DFT results

| Formula | Symmetry | Theory | Volume [Å³/atom] | experiment |
|---|---|---|---|---|
| half-Heusler AuErPb | - | DFT (r2SCAN) | 25.5 | volume = 25.00 Å³/atom (diffraction) |
| Nb<sub>2</sub>Pt<sub>3</sub>S<sub>8</sub> | Pbam | DFT (r2SCAN) | 20.6 | - |
| AuGa<sub>4</sub>Rh | Imma | DFT (r2SCAN) | 17.7 | - |
| Pt2AuIn4 | R-3m | DFT (r2SCAN) | 21.7 | - |
| Na4Sn3F10 | C2/c | DFT (r2SCAN) | 17.2 | volume = 18.19 Å³/atom (diffraction) |
| Ca<sub>2</sub>Ga<sub>7</sub>In | P-4m2 | DFT (r2SCAN) | 20.9 | - |
| Nb2BAs | P63/mmc | DFT (r2SCAN) | 14.9 | - |
| CdLiPd | P3m1 | DFT (r2SCAN) | 15.8 | - |
| AgPd<sub>14</sub>V | P4/mmm | DFT (r2SCAN) | 14.9 | - |
| Au<sub>6</sub>ScSi<sub>2</sub> | P4/mmm | DFT (r2SCAN) | 17.5 | - |
| Cu<sub>2</sub>F<sub>7</sub>RbTl<sub>2</sub> | I4/mmm | DFT (r2SCAN) | 15.4 | - |
| AlPd<sub>12</sub>Ti<sub>3</sub> | P4/mmm | DFT (r2SCAN) | 14.7 | - |